First-principles data

The (010) face of Mn2Ni5Ge [Pbam] was studied in DFT (r2SCAN), where its WF equals 4.63 eV.
Within r2SCAN+rVV10, Bi5S8 [F-43m] is found to have an enthalpy of formation of -0.30 eV/atom.
ScHf3Si4 [Pm] was studied in DFT (r2SCAN), where its shear modulus μ equals 94 GPa and its Young's modulus equals 233 GPa.
Within r2SCAN+rVV10, the (100) surface of Na6GaAs3 [P21/c] is found to have a surface formation energy of 0.50 J/m2.
Within DFT (r2SCAN), BaRh2Si9 [C2/c] is found to have an enthalpy of formation of -0.39 eV/atom.
Within DFT (r2SCAN), Co7IrPd24 [Pm-3m] is found to have a B0 of 184 GPa.
Within HSE06+D3, CdZn2Te3 [Cc] is found to have an enthalpy of formation of -0.51 eV/atom.
Within DFT (r2SCAN), Hf4ZrC4 [P-1] is found to have an enthalpy of formation of -1.00 eV/atom.
Within DFT (r2SCAN), MnCo5Ga6 [Immm] is found to have a calculated bandgap of 0.00 eV.
Within the study of a defect in DD-RSH-CAM (in r2SCAN+rVV10's lattice), an indium-on-tellurium antisite (In_{Te}) in InSiTe3 [P-31m] is found to have a DD-RSH-CAM donor transition level below the conduction band minimum of 0.03 eV, an acceptor charge transition level (CTL) of the defect above EV in DD-RSH-CAM of 1.03 eV and a deepest defect level from the nearest band edge (DD-RSH-CAM) of 0.38 eV.
BeGeN2 [Pna21] was studied in hybrid DFT (HSE06), where its calculated direct gap Eg^dir equals 5.10 eV and its calculated density equals 4.99 g cm⁻³. When BeGeN2 (Pmc21) is measured, the band gap is 4.9 eV (powder, diffuse reflectance).
Co16Ru47Ge [Cm] was studied in DFT (r2SCAN), where its V/N equals 12.8 Å³/atom.